With PET-OMat-S (machine-learned potential), we obtain for PbSiGe2 (space group P-4m2) a formation enthalpy of 0.22 eV per atom. Calculations on 1T-tin(IV) sulfide (+3% (0001) biaxial strain) with PBEsol+D3(BJ) yield an average volume per atom of 21.5 Å^3/atom. With PBE0@PBE, we obtain for Hf2SnGeO8 (space group Cmmm) (+1.5% (010) biaxial strain) a theoretical band gap Eg of 4.27 eV. Calculations on lanthanum titanium trioxide (LaTiO3) (space group P3m1) (keeping the LaLuO3 lattice) with DFT (PBE) yield an average DOS within approximately ±0.2 eV of the Fermi level of 0.713 states/eV per atom, an electron spin polarization in an energy window around EF of 97.97 % and a maximum site-projected spin moment of 0.939 μB. In experiments on LaTiO3 (Pnma), the ordered moment is 0.57 μB (for Ti, at a low temperature, by neutron diffraction, on a powder). With DFT (PBE), we obtain for Mo3Co8Al (space group R3m) an average DOS within approximately ±0.4 eV of the Fermi level of 1.464 states/eV per atom, an electron spin polarization in an energy window around EF of -22.09 % and a maximum site-projected spin moment of 0.981 μB. Calculations on CuAu-I Ga0.5Al0.5As (+2% uniaxial strain parallel to [001]) with DFT (LDA) yield a wavenumber of the lowest-lying optical phonon at the Brillouin zone centre (negative if imaginary) of 85.56 1/cm. With DFT (PBE), we obtain for LaPdInO4 (space group I4mm) (under 8 GPa pressure) (remark: doubtful) an average DOS within approximately ±0.2 eV of the Fermi level of 0.090 states/eV per atom. Calculations on YSc4InN6 (space group Cm) (-1% (100) biaxial strain) with DFT (PBEsol) yield an energy difference ΔE with respect to the unstrained lattice of 3.164 meV/atom and a mean in-plane stress σ∥ (positive = tensile) of -4.159 GPa. With PET-OMat-S (machine-learned potential), we obtain for HMnO2 (space group P21/c) (-1.5% uniaxial strain along [100]) an energy difference ΔE with respect to the unstrained lattice of 1.083 meV/atom and a uniaxial stress (+ tensile, − compressive) of -2.470 GPa. With PBE+D3(BJ), we obtain for AlBNSb (space group Pmm2) (under 4.5 GPa pressure) (remark: doubtful: the cells may differ in a second way, such as a distortion that only some of them made, so their differences needn't come from the stated change) an average DOS within approximately ±0.2 eV of the Fermi level of 0.278 states/eV per atom. With PW91, we obtain for ordered In0.5Ga0.5N (space group P3m1) (sheared by +1.2% between the [0001] and [1-100] axes) a theoretical Eg (direct) of 0.378 eV. When In0.5Ga0.5N (alloy, wurtzite, P63mc) is measured, the band gap is 1.75 eV (film, 295 K, optical absorption). With DFT (PBEsol), we obtain for CuSnO2 (space group I4mm) a compression modulus of 92 GPa. Calculations on a 2D sheet of tin(IV) selenide (SnSe2) (biaxially strained in plane by +3%) with SCAN yield an electron affinity (EA) of 5.41 eV. With PBE0, we obtain for pre-perovskite PTO (-1.5% (110) biaxial strain) a theoretical band gap Eg of 4.47 eV. Calculations on BaZn2P2 (space group I4/mmm) with PET-MAD-S 1.6 (machine-learned potential) yield a formation enthalpy of -0.85 eV per atom. Calculations on Sn2PtSe6 (space group P-3m1) (under 3 GPa pressure) with PBE+D3(BJ) yield a lattice constant a of 3.796 Å, a c of 15.88 Å, a mass density of 7.595 g cm⁻³, an average distance from each atom to its closest neighbor of 2.646 Å, a min. Se–1NN distance of 2.522 Å and a longest Se–neighbour distance in the first coordination sphere of 2.709 Å.